With B1WC, we obtain for YbLiO2 [I4_1/amd] (remark: 4f levels left out) a calculated Eg of 6.01 eV.

With PBEsol+D3, we obtain for MgBaSeSO8 [R3] a calculated min. direct gap of 4.406 eV.

Calculations on Cu2CdSiTe4 [C2] with PBEsol+D3(BJ) yield an energy per atom referenced to the I-42m atomic arrangement of 17.09 meV per atom.

Calculations on Mn2Pt2Ni5 [C2/m] with PBEsol yield a D(E) averaged from about 0.2 eV below to about 0.2 eV above EF of 1.082 states/eV per atom, a DOS spin polarization near EF of -23.02 % and a maximum local spin moment of 3.306 μB.

With HSE06, we obtain for TlAg2BaSe4 [I-42m] a calculated Eg of 0.00 eV.

With r2SCAN, we obtain for Cu8Ag [I4/mmm] a D(E) averaged from about 0.2 eV below to about 0.2 eV above EF of 0.272 states/eV per atom and a structural energy difference relative to the P-31m form of -9.67 meV per atom.

Calculations on HfO2 [Pbca] with TPSS yield a ΔEf of -3.57 eV/atom. Measurements on HfO2 (monoclinic, P21/c) find a formation enthalpy of -3.845 eV/atom (298 K).

Calculations on Ag2CoLa4 [C2/m] with PBEsol yield a unit-cell edge length a of 12.81 angstrom, a cell length b of 5.015 angstrom, a unit cell dimension c of 6.084 angstrom, a crystallographic density Dx of 7.405 g cm⁻³, a mean NN distance of 2.770 angstrom and a lattice angle β of the conventional cell of 107.7 °.

With LDA, we obtain for ScGe2 [Cmcm] (applied [100]–[001] shear of +1.12%) a calculated Eg of 0.00 eV. As measured, unstrained ScGe2 (Cmcm) has a band gap of 0 eV (a metal, no gap).

With MS-B86bl, we obtain for TiGa7 [Fm-3m] (-0.5% biaxial strain in the (001) plane) a D(E) averaged from about 0.2 eV below to about 0.2 eV above EF of 0.510 states/eV per atom.

With LDA, we obtain for Sn2CdO3 [P4mm] (remark: doubtful: the gap is so narrow that the bands may be inverted) a hole effective mass (harmonic mean over directions) of 0.814 m_e.

With PBEsol, we obtain for NiPt2Ru3 [C2/m] a bulk modulus of 305 GPa.

Calculations on CdAg2GeTe3S [Cm] (Cm ordering, 50% unlike pairs) with PET-OMat-S (machine-learned potential) yield a bulk modulus of 39 GPa.

With PBEsol, we obtain for Ni2NbSi2 [I4/mmm] a C33 of 334.9 GPa, a C44 of 91.58 GPa, a νH of 0.316, a speed of sound (longitudinal, polycrystalline) of 6.833 km s⁻¹, a transverse elastic wave velocity in the polycrystal of 3.545 km s⁻¹ and a Debye temperature (elastic) of 506.9 K.

Calculations on CuPd2Zr [I4/mmm] with MS1 (remark: doubtful: it includes the strain energy of another functional's geometry) yield a ΔEf of -0.67 eV/atom.

Calculations on Pt4Co2Fe3Mn [Pmm2] with PET-OMat-S (machine-learned potential) yield a V/N of 12.8 A^3/atom.

With r2SCAN, we obtain for MnTe [F-43m] (+1.5% biaxial strain in the (111) plane) a maximum local spin moment of 4.526 μB, an orbital moment of the most magnetic element of 0.011 μB, an E(ε) − E(0) of 3.057 meV per atom and a mean in-plane normal stress in the tension-positive convention of 1.001 GPa. Experiment gives unstrained MnTe (NiAs type, P63/mmc) an ordered moment of 5 μB (for Mn).

Calculations on Nb5Se2 [I4/mmm] with rev-vdW-DF2 yield a ΔEf of -0.44 eV/atom.

Calculations on Pt6IrMn [I4/mmm] (biaxial ε∥ = -1.2%, (001) plane) with PBEsol yield a V/N of 14.5 A^3/atom.

With SevenNet-0 (machine-learned potential), we obtain for monoclinic Cu2GeS3 [Cc] (+1.12% shear strain between [001] and [010]) an E(ε) − E(0) of 0.164 meV per atom and a shearing stress (τ) of 0.250 GPa.

Calculations on In2Sc2As3F3 [C2] with r2SCAN (remark: doubtful) yield a hole effective mass (harmonic mean over directions) of 1.272 m_e.

With PBEsol, we obtain for CaPt2ZnGa [P4/nmm] (remark: without LO-TO splitting) a highest-frequency Γ mode without LO–TO splitting of 263 cm⁻¹.

Calculations on Ga2Te5 [Cmc21] (-0.8% uniaxial strain along [100]) with PET-MAD-S 1.6+D3(BJ) (machine-learned potential) yield a V/N of 32.0 A^3/atom.

With HSE06, we obtain for Mg2Ta2O7 [C2/m] (remark: doubtful: it includes the strain energy of another functional's geometry) a ΔEf of -2.92 eV/atom.

Calculations on Ir3Ru3V2 [R-3m] with MACE-MPA-0 (machine-learned potential) yield a V/N of 14.0 A^3/atom.

With MACE-MPA-0 (machine-learned potential), we obtain for Cu2Rh6Ca3Ba [R3m] a C44 of 32.57 GPa, a νH of 0.324, a speed of sound (longitudinal, polycrystalline) of 4.413 km s⁻¹, a transverse elastic wave velocity in the polycrystal of 2.251 km s⁻¹ and a Debye temperature (elastic) of 283.1 K.

Calculations on beta-Ga2Se3 [Cc] with PBEsol yield a V/N of 24.5 A^3/atom. Experiment gives Ga2Se3 (Cc) a volume of 24.56 Å³/atom (diffraction).

With r2SCAN, we obtain for SrLi4CS [P-6m2] a crystallographic density Dx of 2.157 g cm⁻³, a mean NN distance of 2.264 angstrom, a unit-cell edge length a of 4.518 angstrom and an average distance from the Li site to its first coordination shell of 2.746 angstrom.

Calculations on AsS2 [P63/mmc] with LDA yield a ΔEf of 0.12 eV/atom.

Calculations on InAg6Ba2 [P-3m1] with r²SCAN+D4+SOC yield a calculated Eg of 0.00 eV.

With HSE06, we obtain for PdRuCo2 [P2_1/m] (remark: doubtful: it includes the strain energy of another functional's geometry) a ΔEf of 0.01 eV/atom.

With PBEsol+D3(BJ), we obtain for SeS2 [R-3m] a V/N of 19.5 A^3/atom.